Calculated properties

| Formula | Space group | System | Method | Remark | Calculated bandgap [eV] | experimental value |
|---|---|---|---|---|---|---|
| D1a Ni4Mo | - | - | DFT-PBEsol | - | 0.00 | band gap 0 eV (metallic, no gap) |
| ordered CdS0.4Se0.4Te0.2 | P-1 | - | DFT-HSE06 | - | 0.00 | - |
| RbB3S5 | P1 | - | DFT-r2SCAN | - | 2.87 | - |
| Mo2PbSrO8 | I-4 | uniaxially strained by -0.8% along [001] | RS-DDH | - | 4.95 | - |
| AgRu4Ir | P3m1 | lattice fixed to that of IrCo4Ag | HISS | - | 0.00 | - |
| Bi2SrO6 | P-31m | at 5 gigapascals | DD-RSH-CAM | - | 4.18 | Bi2SrO6 (P-31m) at ambient pressure: optical gap 2.0 eV (diffuse reflectance) |
| V2NiMnO7 | C2 | - | DFT-r2SCAN | not the ground state | 0.74 | - |
| SnS2 | R-3m | -1.2% uniaxial strain along [1-100] | B1WC | - | 2.10 | unstrained SnS2 (CdI2 type, P-3m1): band gap 2.22 eV (single crystal, 300 K, indirect, allowed transitions, optical absorption) |